First-principles data

* Mn2CoAl (space group F-43m): PET-OMat-S+D3(BJ) (machine-learned potential) lowest zone-center optical phonon frequency (negative if imaginary) 244.4 cm^-1
* CuPt-type InAlP2, at 4 GPa: GFN1-xTB (tight binding) average volume per atom 22.6 Å^3/atom
* Ti3O (space group Cmmm): DFT-r2SCAN bulk resistivity at room temperature 24.2 uOhm cm
* AgMgCuS2 (space group Pccm), at 1.5 GPa: DFT-HSE06 calculated electronic band gap 2.73 eV
* Sr2AlTaO6 (space group C2/m): DD-r²SCANH+SOC calculated electronic band gap 6.25 eV
* Ca2PdIn (space group P4/mmm): DFT-r2SCAN near-Fermi-level density of states (DOS, window half-width ≈ 0.2 eV) 0.440 states/eV per atom, polarization-averaged intraband plasma energy 5.802 eV, ab-plane unscreened plasma frequency 5.532 eV, intraband plasma energy for polarisation parallel to the c axis 6.308 eV, ρ0λ averaged over transport directions 12.97 10⁻¹⁶ Ω m², product of resistivity and electron mean free path in the ab plane 14.61 10⁻¹⁶ Ω m²
* Na2LaBiTeS3 (space group Pm), +0.5% uniaxial strain along [001]: MACE-MPA-0+D3(BJ) (machine-learned potential) E(ε) − E(0) 0.112 meV per atom, uniaxial stress σ (positive in tension) 0.273 GPa
* TiV5 (space group C2/m): MACE-MPA-0 (machine-learned potential) average volume per atom 13.9 Å^3/atom
* CdWN2 (space group P63mc), on the lattice of ZnWN2: DFT-PBEsol lowest zone-center optical phonon frequency (negative if imaginary) -52.34 cm^-1
* Sc2PO (space group R-3m): optB88-vdW average volume per atom 14.7 Å^3/atom
* Hf3TiC4 (space group P4/mmm): SCAN average volume per atom 11.8 Å^3/atom
* Pb4Br4ICl3 (space group Cm): rVV10 ω_max(Γ) of the simulation cell 159.0 cm^-1
* Zr2RhHg (space group P4/mmm): DFT-PBEsol (remark: doubtful: the cell is unstable against strain in DFT) second-order elastic constant C11 110.4 GPa, second-order elastic constant C12 140.2 GPa, second-order elastic constant C13 142.3 GPa, second-order elastic constant C33 158.1 GPa, second-order elastic constant C44 25.32 GPa
* NbCu (space group P63/mmc): DFT-r2SCAN near-Fermi-level density of states (DOS, window half-width ≈ 0.2 eV) 0.533 states/eV per atom, Fermi-surface average of vF 2.986 10⁵ m/s, polarization-averaged intraband plasma energy 2.793 eV, ab-plane unscreened plasma frequency 2.840 eV, intraband plasma energy for polarisation parallel to the c axis 2.695 eV, ρ0λ averaged over transport directions 26.30 10⁻¹⁶ Ω m²
* PbSnZn2Te4 (space group I-4): HSE12+SOC calculated electronic band gap 0.93 eV
* Hf2SnS6 (space group C2/m): HSE06+D3(BJ) calculated electronic band gap 1.31 eV
* HfPt2Ga (space group P63/mmc), +1.5% biaxial strain in the (11-20) plane, other dimensions held: DFT-PBEsol near-Fermi-level density of states (DOS, window half-width ≈ 0.2 eV) 0.431 states/eV per atom, E(ε) − E(0) 10.22 meV per atom, average of the two in-plane principal stresses (tension taken as positive) 6.220 GPa
* In4Ga2P3As3 (space group Pmm2): DFT-r2SCAN ΔHf -0.39 eV per atom
* MgBr2 (space group P63mc), on the lattice of MgCl2: r²SCAN+D3(BJ) average nearest-neighbor distance ⟨dNN⟩ 2.573 Å, average distance from the Br site to its 3 nearest neighbors 2.573 Å
* ZnRh2O4 (space group Fd-3m): DFT-r2SCAN a-axis length 8.521 Å, crystal density 7.198 g/cm3, average nearest-neighbor distance ⟨dNN⟩ 2.007 Å [experiment: a = 8.506 Å (powder, experimental value quoted from earlier work)]
* NaZn2GaO4 (space group I-42m): DFT-PBEsol second-order elastic constant C33 109.6 GPa, second-order elastic constant C44 62.60 GPa, ω_max(Γ) of the simulation cell 629.7 cm^-1, Poisson's ratio (Voigt–Reuss–Hill average) 0.362, longitudinal acoustic velocity (polycrystalline average) 5.749 km/s, S-wave velocity of the polycrystalline material 2.673 km/s
* Ag2Al (space group P21/m): DFT-r2SCAN lowest zone-center optical phonon frequency (negative if imaginary) 57.16 cm^-1
* Hf2RuCu (space group Fm-3m), +1.6% uniaxial strain along [110]: DFT-r2SCAN near-Fermi-level density of states (DOS, window half-width ≈ 0.2 eV) 0.667 states/eV per atom, Fermi-surface average of vF 3.840 10⁵ m/s, E(ε) − E(0) 1.790 meV per atom, uniaxial stress σ (positive in tension) 2.166 GPa
* D03-ordered Fe3Al: TM net magnetic moment μ 1.50 μB/atom [experiment: saturation moment per atom 1.3 μB]